{"compound": "Bi4Se2S", "space_group": "R-3m", "system": "at 1.5 GPa", "method": "r2SCAN+D3(BJ)", "cell volume per atom [Å³ per atom]": 28.8}
{"compound": "hexagonal WV3C4", "space_group": "P-6m2", "method": "PET-OMAD-S (machine-learned potential)", "cell volume per atom [Å³ per atom]": 9.3}
{"compound": "tetragonal Pt2AuHg3", "space_group": "P4/mmm", "system": "at 3 gigapascals", "method": "PBEsol", "cell volume per atom [Å³ per atom]": 17.4}
{"compound": "tetragonal SnCd4Se5", "space_group": "I-4", "system": "+3% biaxial strain parallel to (001)", "method": "PET-MAD-S 1.6 (machine-learned potential)", "cell volume per atom [Å³ per atom]": 30.9}
{"compound": "tetragonal Y3Ru2Au", "space_group": "P4/mmm", "method": "r2SCAN+rVV10", "cell volume per atom [Å³ per atom]": 20.4}
{"compound": "orthorhombic NbRuIrCo", "space_group": "Pmmm", "system": "+1.6% biaxial strain parallel to (001)", "method": "HSE03+SOC", "cell volume per atom [Å³ per atom]": 13.8}
{"compound": "tetragonal Mg4SnSb", "space_group": "P4/mmm", "method": "vdW-DF2", "cell volume per atom [Å³ per atom]": 28.8}
{"compound": "tetragonal Hf6ZrTiRh4", "space_group": "I4mm", "method": "mBEEF", "cell volume per atom [Å³ per atom]": 17.8}
{"compound": "tetragonal NiCuIn4", "space_group": "P4/mmm", "system": "at 3 gigapascals", "method": "PBEsol", "cell volume per atom [Å³ per atom]": 19.1}
{"compound": "NbWRu6Si4", "space_group": "I4/mmm", "system": "at 4 GPa", "method": "PET-OMat-S (machine-learned potential)", "cell volume per atom [Å³ per atom]": 13.3}
{"compound": "hexagonal NbC", "space_group": "P-6m2", "method": "r2SCAN", "cell volume per atom [Å³ per atom]": 11.6, "measured": "NbC (Fm-3m): volume 11.16 Å³/atom (diffraction)"}
{"compound": "CsCuC2", "space_group": "P4/mmm", "method": "r2SCAN", "cell volume per atom [Å³ per atom]": 28.2}
{"compound": "cubic ZrCu2Cd", "space_group": "Fm-3m", "method": "r2SCAN", "cell volume per atom [Å³ per atom]": 16.0}
{"compound": "tetragonal Hf8Pd", "space_group": "I4/mmm", "method": "MACE-MPA-0 (machine-learned potential)", "cell volume per atom [Å³ per atom]": 21.4}
{"compound": "TiSnS2Se2", "space_group": "Pm", "method": "rVV10", "cell volume per atom [Å³ per atom]": 23.9}
{"compound": "cubic ZrP", "space_group": "Fm-3m", "method": "PET-OMAD-S (machine-learned potential)", "cell volume per atom [Å³ per atom]": 17.9, "measured": "volume 18.30 Å³/atom (diffraction)"}